Simulation summary

## HfSn4O6 in #114
r2SCAN results
volume per atom: 21.8 Å^3/atom

## La3Lu2Al3O12 in #230, (100) face
r2SCAN results
remark: may be polar
surface formation energy: 2.12 J/m²

## SiAsSe in #52
HSE06+D3 results
calculated E_g^dir: 2.89 eV
calculated band gap with SOC: 2.72 eV
crystal density: 4.23 g/cm³
signed distance to the hull of all other phases (positive above): 17 meV atom⁻¹

## Mn9Pd10Ge8 in R3
r2SCAN results
volume per atom: 15.1 Å^3/atom

## Ta2CH in #156, (01-11) face
r2SCAN results
surface formation energy: 1.87 J/m²

## CuTiS2 in #160, (10-11) face
r2SCAN results
surface formation energy: 0.56 J/m²

## Nd3Ni3Sb4 in #220
r2SCAN results
crystal density: 8.14 g/cm³
signed distance to the hull of all other phases (positive above): 42 meV atom⁻¹
DOS at the Fermi level: 0.71 per eV per atom

## Pt3Au in R-3m
r2SCAN results
remark: the magnetic order is undecided
maximum local moment m_max: 0.22 μB
magnetic polarization J: 0.06 T
magnitude of the spin polarization at the Fermi level: 10 %
energy change from FM to the most stable non-FM ordering: 0.0 meV per magnetic atom

## ZrIr in #11
r2SCAN results
bulk modulus: 188 GPa

## Zr2Rh3Ir3Au4 in P-3m1
r2SCAN results
volume per atom: 16.1 Å^3/atom

## ScInAl2O6 in Pmc21, (211) surface
r2SCAN results
surface formation energy: 1.61 J/m²

## orthorhombic Ba2In2O5
r²SCANh results
calculated band gap: 2.13 eV
experiment: optical gap = 2.94 eV (at an unstated temperature, by diffuse reflectance spectroscopy, on a polycrystal)

## CuZrNS in #166, element: Cu, temperature: 600, vacancies: 4
PET-MAD corrected by r²SCAN, by classical dynamics results
base-10 logarithm of the copper tracer diffusivity D* (or its upper bound) at 600 K and 4% vacancies on the Cu sublattice, by MD using a DFT-corrected machine-learning potential: -5.40 cm²/s

## ScCo7Ga16 in C2/m, dilute Sc solute
r2SCAN results
remark: with the Sc on Ga
dopant solution energy: -0.32 eV
E_sol(dopant) at the solubility limit: 1.42 eV
impurity relaxation volume Ω_rel: -0.5 Å^3

## Y8O10(O2)F2 in #2
r2SCAN results
shear modulus of elasticity: 66 GPa
Young modulus: 171 GPa

## Cs6Li6Sc47In37Te96 in P-3m1
r²SCAN+rVV10 results
E_form: -1.06 eV/atom

## Bi2TeS2 in #62
r²SCAN+D4 results
bulk modulus: 31 GPa

## AgMgAlS3 in C2221
r²SCAN+rVV10 results
crystal density: 3.27 g/cm³
signed distance to the hull of all other phases (positive above): 73 meV atom⁻¹
cohesive energy (E_coh): 4.09 eV/atom

## LaReBeB3 in #55
r2SCAN results
net magnetization: 0.00 Bohr magnetons per atom

## ordered LiSrGa0.75Al0.25N2 in #6
DD-RSH-CAM with spin-orbit coupling results
calculated band gap: 3.86 eV

## NaLi2Sb in Fm-3m, (111) surface
r²SCAN+rVV10 results
valence band maximum below the vacuum level: 2.60 eV

## FeV3N4 in Cm
r2SCAN results
volume per atom: 8.9 Å^3/atom

## ScAl4P5 in #36
r2SCAN results
volume per atom: 21.5 Å^3/atom

## BN in #194
r2SCAN results
E_form: -1.38 eV/atom
experiment: formation enthalpy = -254 kJ/mol (hexagonal (graphite-like))

## HfAuIn in #186
r2SCAN results
E_form: -0.42 eV/atom

## Cr6C5 in #12
r2SCAN results
volume per atom: 9.6 Å^3/atom

## RuIr3Zn12 in #187
r2SCAN results
bulk modulus: 159 GPa

## Hf5Si4 in P41212
r2SCAN results
crystal density: 10.50 g/cm³
signed distance to the hull of all other phases (positive above): 6 meV atom⁻¹
cohesive energy (E_coh): 6.45 eV/atom
DOS at the Fermi level: 0.51 per eV per atom

## Fe2Ni3Al in #123
r2SCAN results
E_form: -0.25 eV/atom

## RaSrTa2O7 in #71
HSE06 results
net magnetization: 0.00 Bohr magnetons per atom

## tetragonal Mo2N, (001) face
r2SCAN results
surface formation energy: 1.96 J/m²

## HfTi2ZnGa6Al2 in Pmmm
r2SCAN results
E_form: -0.37 eV/atom